Calculated properties

ordered Al0.5Ga0.5P (P-4m2, tetragonal) was studied in PET-OMat-S (machine-learned potential), where its V/N equals 20.9 Å³ per atom.

the platinum sulfide PtS (P42/mmc, tetragonal) was studied in r²SCAN+rVV10, where its V/N equals 18.5 Å³ per atom. Measurements on it find a volume of 18.36 Å³/atom (diffraction).

KO3Br (R3m) (at 4.5 GPa) was studied in r2SCAN meta-GGA, where its V/N equals 14.8 Å³ per atom. In the lab, KO3Br (R3m) at ambient pressure shows a volume of 16.95 Å³/atom (diffraction).

intermetallic LiLa3 (Pm-3m, cubic) was studied in DFT (PBE), where its V/N equals 33.7 Å³ per atom.

the cadmium telluride CdTe (P63/mmc, hexagonal) was studied in LAK, where its V/N equals 30.6 Å³ per atom. Measurements on CdTe (F-43m) find a volume of 34.01 Å³/atom (diffraction).

gray tin (Sn) (-1.2% biaxial strain in the (111) plane) was studied in r²SCAN+rVV10, where its V/N equals 34.3 Å³ per atom. As measured, unstrained Sn (Fd-3m) has a volume of 34.19 Å³/atom (diffraction).

the sodium lithium antimonide NaLi2Sb (Fm-3m, cubic) was studied in DFT (PBEsol), where its V/N equals 19.4 Å³ per atom.

tetragonal rutile SnO2 (-0.75% biaxial strain in the (001) plane) was studied in DFT (PBEsol), where its V/N equals 12.1 Å³ per atom. Experiment gives unstrained SnO2 (P42/mnm) a volume of 11.92 Å³/atom (diffraction).

Within DFT (PBE), B1 TaC (+1.2% uniaxial strain along [001]) is found to have a V/N of 11.3 Å³ per atom. As measured, unstrained TaC (Fm-3m) has a volume of 11.04 Å³/atom (diffraction).

PbH2 (P42/mnm) was studied in r2SCAN meta-GGA, where its V/N equals 16.2 Å³ per atom.

the vanadium zirconium carbide VZrC2 (P-6m2, hexagonal) was studied in r2SCAN meta-GGA, where its V/N equals 13.0 Å³ per atom.

the tantalum phosphide TaP (P-6m2, hexagonal) was studied in PET-OMAD-S (machine-learned potential), where its V/N equals 15.5 Å³ per atom.

Within PET-MAD-S 1.6 (machine-learned potential), ordered Sn0.25Si0.75 (P3m1, trigonal) (+1% biaxial strain in the (0001) plane) is found to have a V/N of 23.9 Å³ per atom.

Within DFT (PBE), the tantalum niobium boride Ta2NbB6 (R-3m, rhombohedral) is found to have a V/N of 9.2 Å³ per atom.

Sc2BC2 (I4/mmm, tetragonal) was studied in r2SCAN meta-GGA, where its V/N equals 11.8 Å³ per atom.

Within r2SCAN meta-GGA, rocksalt HfC (Fm-3m, cubic) is found to have a V/N of 12.5 Å³ per atom.